Calculated properties

## Ag4P2O7 (No. 1)
DFT (r2SCAN) results
net magnetization: 0.0 μB per atom

## Nb5GaSb2 (No. 140)
DFT (r2SCAN) results
net magnetization: 0.0 μB per atom

## AgAsP2S6 (No. 7)
DFT (r2SCAN) results
enthalpy of formation: -0.2 eV per atom

## VBN2 (No. 12)
DFT (r2SCAN) results
elastic shear modulus: 53 GPa
Young's modulus E: 141 GPa

## Na2AgAs (No. 63)
r2SCAN+rVV10 results
elastic shear modulus: 20 GPa
Young's modulus E: 50 GPa

## KLiS (No. 198)
DFT (r2SCAN) results
cell volume per atom: 24 Å3/atom

## perovskite FeTiO3 (Pnma)
r2SCAN+U results
largest atomic magnetic moment: 3.42 Bohr magnetons
energy advantage of parallel spin alignment over the best alternative arrangement: -18 meV per magnetic atom
experimental value: FeTiO3 (ilmenite, R-3): ordered moment 4 μB (for Fe)

## ReTcCl8 (No. 7)
r2SCAN+rVV10 results
net magnetization: 0.4 μB per atom

## K2GdO3 (No. 10)
DFT (r2SCAN) results
enthalpy of formation: -2.3 eV per atom

## Ti10Al9 (No. 139)
DFT (r2SCAN) results
crystallographic density D_x: 3.90 g/cc
energy relative to competing phases: 6 meV atom⁻¹
crystal binding energy relative to isolated atoms: 4.59 eV per atom
density of states at the Fermi energy: 0.77 per eV per atom

## Si(OH)4 (No. 88)
DD-r2SCANH results
theoretical energy gap: 10.9 eV

## silver indium sulfide (No. 119)
DFT (PBE) results
cell volume per atom: 70 Å3/atom
experimental value: AgInS2 (R-3m): volume 19.76 Å³/atom (diffraction)